La5Ga2Sn [I4/mcm] by HSE06 (remark: doubtful: it includes the strain energy of another functional's geometry) => formation energy from the elements -0.7 eV per atom
Pt2SnV2S10 [Cm] by HSE06+D3(BJ) => maximum local spin moment 1.376 μ_B
Ni2UGe2 [I4/mmm], under biaxial strain of +2% in the (100) plane by PET-OMat-S (machine-learned potential) => volume per atom 16 Å³ per atom [experiment: unstrained Ni2UGe2 (I4/mmm): volume 15.96 Å³/atom (diffraction)]
cubic AlLaO3, under biaxial strain of +2% in the (001) plane, other dimensions fixed by GW (G0W0 from PBE) => calculated lowest direct band-gap energy E_dir 4.749 eV [experiment: unstrained AlLaO3 (R-3c): band gap 5.6 eV (single crystal, optical measurement)]
OsSrF6 [R-3] by SevenNet-l3i5 (machine-learned potential) (remark: without LO-TO splitting) => highest Γ-point phonon frequency 627 cm⁻¹
Ti4K2O9 [C2/m] by PBEsol => calculated lowest direct band-gap energy E_dir 3.223 eV [experiment: band gap 3.54 eV (optical absorption edge)]
PbMgAsO4F [C2/c] by B3LYP => calculated bandgap energy 5.1 eV
Pt5Pd4Fe4 [I4/m] by PBEsol+DMFT => largest persistent d-electron local moment in the paramagnet 2.808 μ_B, maximum short-time (τ = 0) d-shell moment 2.967 μ_B
Zr2S3Se [Cm] by rVV10 => lowest optical phonon frequency at Γ (imaginary shown as negative) 58.17 cm⁻¹
WSBr4 [P-1] by r²SCAN+D3(BJ) => calculated lowest direct band-gap energy E_dir 1.592 eV
Bi2Sb2SeTe5 [Cm] by PBEsol+D3 (remark: doubtful: the gap is so narrow that the bands may be inverted) => hole effective mass (harmonic mean over directions) 0.180 m_0
PtCaSe3 [P63/mmc] by MACE-MPA-0 (machine-learned potential) (remark: doubtful: it relaxed to a cell whose proportions differ from the given one's by over 8%) => elastic stiffness constant C11 38.04 GPa, elastic stiffness constant C12 92.09 GPa, elastic stiffness constant C13 42.56 GPa, elastic stiffness constant C33 91.19 GPa, elastic stiffness constant C44 -40.43 GPa
PtRh5Fe2 [I4/mmm] by r2SCAN => unit-cell edge length a 5.374 Å, unit cell dimension c 7.587 Å, density 12.45 g/cm³, mean NN distance 2.685 Å, shortest Rh–neighbor distance in the first coordination shell 2.685 Å, first-shell Rh bond distance (max.) 2.687 Å
PtCoGa [C2/m] by PBEsol => magnetization M 0.4 μB per atom
AuHfGeSi [P4/nmm], with the lattice vectors of HfCuGeSi by HSE06 => electronic density of states near the Fermi level (within about 0.2 eV) 0.277 states/eV per atom
GaMn5 [Cmmm], under biaxial strain of +0.5% in the (001) plane by PBEsol => magnetization M 0.6 μB per atom